Calculated properties

* InLuSb2O8 (space group Cm, no. 8): DFT (r2SCAN) density 6.322 g/cm³, mean distance to the nearest neighbour 1.963 Å, lattice constant a 13.26 Å, lattice constant b 3.956 Å, lattice constant c 6.918 Å, β of the conventional cell 106.9 °
* Zn3MgS3Se (space group R3m, no. 160), using the CdZn3S3Se cell parameters: hybrid DFT (HSE06) theoretical band gap 3.11 eV
* Al6Cu2NiCoIr2 (space group I4mm, no. 107): LAK theoretical band gap 0.00 eV
* Zn4CdMgSe4STe (space group P1, no. 1): DFT (r2SCAN) hole mass (harmonic mean over directions) 0.367 m_e, highest zone-centre vibration of the computed cell 339.9 cm⁻¹, energy of mixing from Mg2Zn4Se4STe and Cd2Zn4Se4STe in the P1 structure 3.499 meV/atom
* ordered Sc0.5Ga0.5N (space group R-3m, no. 166), +2.4% [11-20] uniaxial strain, lateral dimensions fixed: SCAN+rVV10 energy relative to the unstrained cell 7.244 meV/atom, uniaxial stress, positive in tension 9.395 GPa
* AlGaPN (space group P-4m2, no. 115): PET-OMAD-S (machine-learned potential) bulk modulus 119 GPa
* FeLaGe3 (space group I4mm, no. 107): PET-OMAD-S (machine-learned potential) volume 18.2 Å³ per atom; vs measured: volume 19.01 Å³/atom (295 K, diffraction)
* AlSrSi (space group P4/nmm, no. 129): N12 density of states within about 0.2 eV of the Fermi level 0.636 states/eV per atom
* Cs2MgPbSe2S2 (space group C2): SevenNet-l3i5 (machine-learned potential) formation energy -0.87 eV per atom
* Rb4HCl3 (space group Pm-3m, no. 221): r²SCAN0 (remark: doubtful: it includes the strain energy of another functional's geometry) energy of mixing from RbCl and RbH in the Fm-3m structure 15.75 meV/atom
* ZnLaSn (space group P4/nmm): DFT-PBEsol phonon-limited resistivity at 300 K 39.2 μΩ cm
* AuGeAs (space group R3m, no. 160): hybrid DFT (HSE06) (remark: doubtful: it includes the strain energy of another functional's geometry) formation energy -0.06 eV per atom
* Ga7As6Sb (space group R3m, no. 160): DFT-PBEsol (remark: without LO-TO splitting) highest zone-center phonon 267 cm⁻¹
* Tl3La3S3TeSe2 (space group Cm, no. 8): DFT (r2SCAN) static dielectric constant 21.2
* Sn2TiSrBa2O9 (space group P-3m1, no. 164): r²SCAN+D3(BJ)-ATM hole mass (harmonic mean over directions) 1.107 m_e, highest zone-centre vibration of the computed cell 790.1 cm⁻¹
* Al2SrTe4 (space group I422, no. 97), (001)-plane biaxial strain: -2.25%, cell clamped out of plane: rVV10 energy relative to the unstrained cell 6.901 meV/atom, mean in-plane stress, positive in tension -1.523 GPa